DFT results

Q: What does r2SCAN+rVV10 give for rock-salt indium monoselenide (Fm-3m, No. 225)?
A: The enthalpy of formation is -0.56 eV atom⁻¹.
Measurements on InSe (R3m) find a formation enthalpy of -0.611 eV per atom (at 298 K).

Q: What does r²SCAN give for Sr2NiZrO6 (I4/m, No. 87)?
A: The enthalpy of formation is -2.72 eV atom⁻¹.

Q: What does r2SCAN+rVV10 give for K3Pd2As4 (Amm2, No. 38)?
A: The enthalpy of formation is -0.45 eV atom⁻¹.

Q: What does r2SCAN+rVV10 give for Mg2Ru(CN)6 (P-31m, No. 162)?
A: The enthalpy of formation is -0.26 eV atom⁻¹.

Task: estimate the vdW-DF3-opt2 result for Ag2I3Br4 (R-3m, No. 166).
Answer: enthalpy of formation -0.15 eV atom⁻¹

Q: What does r2SCAN+rVV10 give for KICl (I4/mmm, No. 139)?
A: The enthalpy of formation is -1.49 eV atom⁻¹.

Task: estimate the r²SCAN result for LiMg2In2 (Cmmm).
Answer: enthalpy of formation -0.21 eV atom⁻¹

Task: estimate the r²SCAN result for CuNbCl6 (R-3).
Answer: enthalpy of formation -1.26 eV atom⁻¹

Q: What does r²SCAN give for calcium imide (Pmmn, No. 59)?
A: The enthalpy of formation is -0.88 eV atom⁻¹.

Q: What does r²SCAN give for Pd2CdZn (I4/mmm, No. 139)?
A: The enthalpy of formation is -0.48 eV atom⁻¹.

Task: estimate the GGA-PBE result for HfIrAs (P63mc).
Answer: enthalpy of formation -0.69 eV atom⁻¹

Q: What does r²SCAN give for Sc3IF8 (P4/mmm, No. 123)?
A: The enthalpy of formation is -3.92 eV atom⁻¹.

Q: What does r²SCAN give for K2Ca4USi4O16 (P-1, No. 2)?
A: The enthalpy of formation is -3.17 eV atom⁻¹.

Q: What does r²SCAN give for CuTiS2 (R3m, No. 160)?
A: The enthalpy of formation is -1.11 eV atom⁻¹.

Q: What does HSE give for Bi2ZrMoO8 (C2, No. 5)?
A: The enthalpy of formation is -1.98 eV atom⁻¹.

Task: estimate the r²SCAN result for MgCu2-type BaPt2.
Answer: enthalpy of formation -0.86 eV atom⁻¹

Q: What does r²SCAN give for InAlSiO4 (R3c, No. 161)?
A: The enthalpy of formation is -2.66 eV atom⁻¹.

Q: What does r²SCAN give for YScAu2Ge2 (P3m1, No. 156)?
A: The enthalpy of formation is -0.85 eV atom⁻¹.

Q: What does r2SCAN+U give for fresnoite-type Na2VO(P2O7)?
A: The enthalpy of formation is -2.48 eV atom⁻¹.

Q: What does r²SCAN give for Ca2GeSi (Amm2, No. 38)?
A: The enthalpy of formation is -0.68 eV atom⁻¹.

Task: estimate the r²SCAN result for ScRhP (P-62m).
Answer: enthalpy of formation -1.39 eV atom⁻¹

Task: estimate the r2SCAN+D4 result for RhSe3 (C2/m, No. 12).
Answer: enthalpy of formation -0.33 eV atom⁻¹

Q: What does r2SCAN+rVV10 give for CdSbS3 (P-1, No. 2)?
A: The enthalpy of formation is -0.37 eV atom⁻¹.

Q: What does r²SCAN give for TiCrH4 (P4/mmm, No. 123)?
A: The enthalpy of formation is -0.28 eV atom⁻¹.